DFT results

sodium ferrite in I-42d
functional: PBE+U
net magnetization: 0.00 μB/atom
observed: NaFeO2 (R-3m): saturation moment per atom 1.25 μB (in a saturating field, pulsed-field magnetization to 25 T)

CuSi2N3 in Cmc2_1
functional: DFT-r2SCAN
net magnetization: 0.00 μB/atom

Mn3S4 (manganese sulfide) in Cmmm
functional: DFT-r2SCAN
net magnetization: 0.00 μB/atom

YSc2Si2 (yttrium scandium silicide) in P4_2/mnm
functional: DFT-r2SCAN
remark: the magnetic order is undecided
net magnetization: 0.12 μB/atom

RbPd2Te2 (rubidium palladium telluride) in I4/mmm
functional: r2SCAN+rVV10
net magnetization: 0.00 μB/atom

Ni11Fe4S16 (nickel iron sulfide) in P3m1
functional: DFT-r2SCAN
net magnetization: 0.08 μB/atom

cobalt trifluoride in Imma
functional: r2SCAN+rVV10
net magnetization: 0.00 μB/atom

BeMnCl4 (beryllium manganese chloride) in I-4
functional: r2SCAN+U
net magnetization: 0.00 μB/atom

Na2Ga2Sb2O7 in P-3
functional: DFT-PBE
net magnetization: 0.00 μB/atom

Pt5SbTe4 in R3m
functional: DFT-r2SCAN
net magnetization: 0.00 μB/atom

intermetallic HfNiIr in Pnma
functional: DFT-r2SCAN
net magnetization: 0.00 μB/atom

RbScInSe3 (rubidium scandium indium selenide) in C2/m
functional: r2SCAN+rVV10
net magnetization: 0.00 μB/atom

intermetallic LiU6Be2 in P6/mmm
functional: DFT-r2SCAN
net magnetization: 0.00 μB/atom

AgPtO3 (silver platinum oxide) in Fd-3m
functional: DFT-r2SCAN
net magnetization: 0.20 μB/atom

Cs2TlScF6 (cesium thallium scandium fluoride) in I4/m
functional: DFT-r2SCAN
net magnetization: 0.00 μB/atom

NaTi2VO6 (sodium titanium vanadium oxide) in C2/m
functional: r2SCAN+U
remark: the magnetic order is undecided
net magnetization: 0.20 μB/atom

TaPt2 in Cmcm
functional: DFT-PBE
net magnetization: 0.00 μB/atom

palladium(II) chloride in R-3
functional: DFT-PBE
net magnetization: 0.00 μB/atom

parkerite (Ni3Bi2S2)
functional: r2SCAN+rVV10
net magnetization: 0.00 μB/atom

barium platinate in P6_3/mmc
functional: DFT-PBE
net magnetization: 0.00 μB/atom

intermetallic Ca3LaCu in Cmcm
functional: DFT-r2SCAN
net magnetization: 0.00 μB/atom

Hf3Ni2Si3 (hafnium nickel silicide) in Cmcm
functional: DFT-r2SCAN
net magnetization: 0.00 μB/atom

Cu2GeSe3 in Cm
functional: DFT-r2SCAN
net magnetization: 0.00 μB/atom

yttrium chromite in R3c
functional: r2SCAN+U
net magnetization: 0.00 μB/atom

lithium bismuthide in P6_3/mmc
functional: DFT-PBE
net magnetization: 0.00 μB/atom

K3TlO3 (potassium thallium oxide) in C2/m
functional: DFT-r2SCAN
net magnetization: 0.00 μB/atom

Na2CuCdF7 (sodium copper cadmium fluoride) in Imma
functional: DFT-r2SCAN
net magnetization: 0.00 μB/atom

CuFe2O6 (copper iron oxide) in P312
functional: DFT-r2SCAN
net magnetization: 0.00 μB/atom

Sr2CrMoO6 in I4/m
functional: r2SCAN+U
net magnetization: 0.00 μB/atom

LiCo2O3 (lithium cobalt oxide) in Immm
functional: DFT-r2SCAN
net magnetization: 0.00 μB/atom

niobium phosphide in I4_1md
functional: DFT-r2SCAN
net magnetization: 0.00 μB/atom

barium tellurite in P2_13
functional: DFT-PBE
net magnetization: 0.00 μB/atom